Calculated properties

SnTe2 in Fd-3m, +1.5% biaxial strain in the (001) plane | r2SCAN meta-GGA | theoretical E$_g$ 0.0 eV
HfTi$_2$Se$_6$, sheet, using the HfZr$_2$Se$_6$ cell parameters | HSE06 hybrid DFT | theoretical E$_g$ 1.0 eV
Th$_2$In in I4/mcm | BLYP | theoretical E$_g$ 0.0 eV
titanium(IV) oxide(B), +1.6% biaxial strain in (001), no Poisson relaxation | GFN1-xTB (tight binding) | theoretical E$_g$ 2.1 eV [experiment: TiO2 (TiO2 (B), C2/m): band gap 3.0 eV (n-type)]
BeBr2 in Ibam, -3.6% uniaxial strain along [001] | GW (G₀W₀@PBE) | theoretical E$_g$ 7.7 eV
tetragonal calcium dichloride | PW91 | theoretical E$_g$ 5.3 eV [experiment: CaCl2 (Pnnm): band gap 10.5 eV (single crystal, XPS and quantum yield)]
YSc$_2$InN$_4$ in P2/m, (001) in-plane biaxial strain of +2.4% | DFT-LDA | theoretical E$_g$ 0.7 eV
Al$_2$AsP in R3m, (11$\bar{2}$0) in-plane biaxial strain of +1.5% | GW (G₀W₀@PBE) | theoretical E$_g$ 1.9 eV
SrAl$_2$SnO$_6$ in R32, 7.5 GPa | PBE0@PBE | theoretical E$_g$ 3.0 eV
lithium gallium ditelluride (LiGaTe$_2$) in R3m, using the LiInTe$_2$ cell parameters | WC | theoretical E$_g$ 0.0 eV [experiment: unstrained LiGaTe2 (chalcopyrite, I-42d): band gap 2.31 eV]
Sc$_2$YN$_3$ in I4/mmm | r2SCAN meta-GGA | theoretical E$_g$ 0.4 eV
MnCoNi in P3m1, (0001) in-plane biaxial strain of -3% | r2SCAN meta-GGA | theoretical E$_g$ 0.0 eV
MgZnP2C2 in Pmm2 | r2SCAN meta-GGA | theoretical E$_g$ 0.0 eV
SnCSi$_2$O$_8$ in Immm | DFT (PBEsol) | theoretical E$_g$ 2.7 eV
BaPb$_2$C$_2$O$_6$F$_2$ in R$\bar{3}$m, (10$\bar{1}$0) in-plane biaxial strain of -2.25% | HSE06@PBE | theoretical E$_g$ 5.2 eV
MgZnO$_2$ in P3m1, -1.5% uniaxial strain parallel to [0001] | vdW-DF-C09 | theoretical E$_g$ 1.9 eV [experiment: MgZnO2 (alloy, P63mc): band gap 4.5 eV (film)]